Computed values

Within PBEsol, cubic Nb-Ru compound Nb<sub>3</sub>Ru [Fm-3m, cubic] (remark: doubtful: the k-mesh, or the interpolation on it, may be too coarse) is found to have a density of states within about 0.4 eV of the Fermi energy of 0.602 states/eV per atom.
Tin substituting for silicon (SnSi) in Fe3C-type Pt<sub>3</sub>Si (substituted fraction x = 1/8) was studied in AM05, where its density of states within about 0.4 eV of the Fermi energy equals 0.322 states/eV per atom.
LiCd2La3Pd3 [Amm2] was studied in r2SCAN, where its density of states within about 0.4 eV of the Fermi energy equals 0.627 states/eV per atom.
Iron substituting for ruthenium (FeRu) in cubic Sr<sub>2</sub>RuNbO<sub>6</sub> (strontium ruthenium niobium oxide) [Fm-3m, cubic] (substituted fraction x = 1/4) was studied in r2SCAN, where its density of states within about 0.4 eV of the Fermi energy equals 0.179 states/eV per atom, its degree of spin polarisation around E<sub>F</sub> equals -90.19 %, its total magnetic moment per cell equals 8 μ_B and its largest local magnetic moment (spin contribution) equals 4.062 μ_B.
Within PBEsol, tetragonal Nb-Ta compound NbTa<sub>8</sub> [I4/mmm, tetragonal] is found to have a single-crystal elastic constant C33 of 283.8 GPa, a single-crystal elastic constant C44 of 69.64 GPa, a highest phonon frequency at q = 0 for the cell used in the calculation of 174.7 cm^-1, a ν<sub>H</sub> of 0.355, a longitudinal sound velocity v<sub>l</sub> (polycrystalline) of 4.256 km s⁻¹ and a shear sound speed (polycrystalline) of 2.016 km s⁻¹.
Experiment gives NiWO4 (P2/c) an ordered moment of 2.25 μB (for Ni, by neutron diffraction, on a single crystal). Within vdW-DF, monoclinic nickel tungsten oxide (remark: not the ground state) is found to have a largest local magnetic moment (spin contribution) of 1.564 μ_B.
Ba2SiTeS3 [Cc] was studied in r2SCAN, where its ΔH<sub>mix</sub> relative to Ba<sub>2</sub>SiS<sub>4</sub> (Ama2) and Ba<sub>2</sub>SiTe<sub>4</sub> (Ama2) equals -11.05 meV/atom.
tetragonal Zr-Pt-Cu compound ZrPt<sub>6</sub>Cu [P4/mmm, tetragonal] was studied in r2SCAN, where its density of states within about 0.4 eV of the Fermi energy equals 0.764 states/eV per atom.
monoclinic ordered Bi<sub>4</sub>Se<sub>0.5</sub>S<sub>2.5</sub> [C2/m, monoclinic] was studied in PET-OMAD-S (machine-learned potential) (remark: doubtful: it includes the strain energy of another functional's geometry), where its ΔH<sub>mix</sub> relative to Bi<sub>4</sub>Se<sub>3</sub> (R-3m) and Bi<sub>4</sub>S<sub>3</sub> (R-3m) equals 6.747 meV/atom.
Within HSE06, the cubic Mg-Zr-Pd-Ag compound MgZrPdAg (110) surface [F-43m, cubic] (9.3 Å thick film) is found to have a density of states within about 0.2 eV of the Fermi energy of 0.500 states/eV per atom.
rhombohedral strontium dithionate (SrS<sub>2</sub>O<sub>6</sub>) [R3, rhombohedral] was studied in r²SCAN+D3(BJ) (remark: doubtful), where its hole conductivity effective mass (directional harmonic mean) equals 2.083 mₑ.
Mg3Cd2BeS3Te3 [Cm] was studied in r2SCAN, where its ρ equals 4.065 g/cm^3, its average nearest-neighbor distance equals 2.451 Å, its a-axis lattice constant equals 15.87 Å, its cell parameter along the b axis equals 4.260 Å, its cell length c equals 9.823 Å and its cell angle beta (conventional cell) equals 104.9 deg.
A neutral magnesium vacancy (VMg) in tetragonal Mg-W-Pt compound MgWPt<sub>2</sub> [P4/mmm, tetragonal] (calculated in a cell of 32 atoms) was studied in HSE06, where its density of states within about 0.4 eV of the Fermi energy equals 0.378 states/eV per atom.
Within HSE06, the neutral yttrium self-interstitial (Y<sub>i</sub>) in hexagonal Y<sub>3</sub>O (yttrium oxide) [P6<sub>3</sub>22, hexagonal] (calculated in a cell of 24 atoms) is found to have a density of states within about 0.4 eV of the Fermi energy of 0.742 states/eV per atom.
Within MS2, iodine substituting for tellurium (ITe) in tetragonal LaBiTe (lanthanum bismuth telluride) [P4/nmm, tetragonal] (substituted fraction x = 1/8) is found to have a calculated ε(lowest unoccupied) − ε(highest occupied) of 0.000 eV.
A 2D sheet of tetragonal ytterbium oxide bromide (YbOBr) [P4/nmm, tetragonal] (1L) was studied in r²SCAN+D3(BJ) (remark: 4f levels left out), where its calculated E<sub>g</sub>^dir equals 5.225 eV.